Simulation summary

AuGeSc (F-43m, #216) by r2SCAN meta-GGA -> volume 20 Å³ per atom [measured: AuGeSc (P63mc): volume 18.34 Å³/atom (diffraction)]
AlB2-type chromium diboride by HISS -> volume 8 Å³ per atom [measured: volume 7.82 Å³/atom (diffraction)]
delta-TiCu (P4/mmm) by DFT (PBEsol) -> volume 14 Å³ per atom [measured: volume 14.08 Å³/atom (diffraction)]
AgCNO (Cmcm, #63) by r²SCAN+D3(BJ) (remark: doubtful: it relaxed to a cell whose proportions differ from the given one's by over 8%) -> volume 15 Å³ per atom
naquite (iron monosilicide) by HSE06 hybrid DFT -> volume 11 Å³ per atom
HfTi3CN (Amm2) by vdW-DF -> volume 14 Å³ per atom
GeTiZn2 (C2/m, #12) by HSE06 hybrid DFT -> volume 15 Å³ per atom
SiO2 (P6322) by SCAN+rVV10 -> volume 16 Å³ per atom [measured: SiO2 (P3121): volume 12.56 Å³/atom (diffraction)]
In2GaP2As (C2) by r2SCAN meta-GGA -> volume 25 Å³ per atom
MoNiRuW (P-1, #2) by r2SCAN meta-GGA -> volume 14 Å³ per atom
SnTi2 (P-62m, #189) by HSE06 hybrid DFT -> volume 18 Å³ per atom [measured: SnTi2 (P63/mmc): volume 17.81 Å³/atom (diffraction)]
gold monoiodide (P-3m1, #164) by HSE06+D3 -> volume 31 Å³ per atom [measured: AuI (P42/ncm): volume 32.48 Å³/atom (diffraction)]